First-principles data

Calculations on orthorhombic W3TiCN3 (space group Pmm2, No. 25) with HSE06 yield a computed band gap of 0.00 eV.

Calculations on orthorhombic Ag2BrCl (space group Cmmm, No. 65) (in the unit cell of Na2BrCl) with DD-r2SCANH yield a computed band gap of 4.10 eV.

With HSE06, we obtain for rhombohedral TlScK2I6 (space group R3, No. 146) a computed band gap of 3.24 eV.

With LDA (VWN), we obtain for monoclinic CaSr5O6 (space group C2/m, No. 12) a computed band gap of 3.18 eV.

With HSE06, we obtain for trigonal InCaO6I (space group P312, No. 149) a computed band gap of 4.24 eV.

Calculations on orthorhombic CuNa2As (space group Cmcm, No. 63) (under uniaxial strain of -1% in the [001] direction) with HSE06 yield a computed band gap of 1.31 eV.

Calculations on rhombohedral Al2Ga4InSb7 (space group R3m, No. 160) with HSE06 yield a computed band gap of 0.74 eV.

Calculations on half-Heusler PtHfGe (biaxially strained by +1.6% in the (111) plane) with B3PW91 yield a computed band gap of 1.89 eV.

Calculations on orthorhombic VLi3Se2Te2 (space group Cmm2, No. 35) with GAM yield a computed band gap of 0.95 eV.

With rev-vdW-DF2, we obtain for tetragonal Ti3TaC2N2 (space group P4/mmm, No. 123) (in the unit cell of HfTi3C2N2) a computed band gap of 0.00 eV.

Calculations on orthorhombic Mo3HfCN3 (space group Amm2, No. 38) with TM yield a computed band gap of 0.00 eV.

With HSE06, we obtain for tetragonal TaKN2 (space group I-42d, No. 122) a computed band gap of 3.65 eV. When TaKN2 (Pbca) is measured, the band gap is 2.5 eV (powder, diffuse reflectance).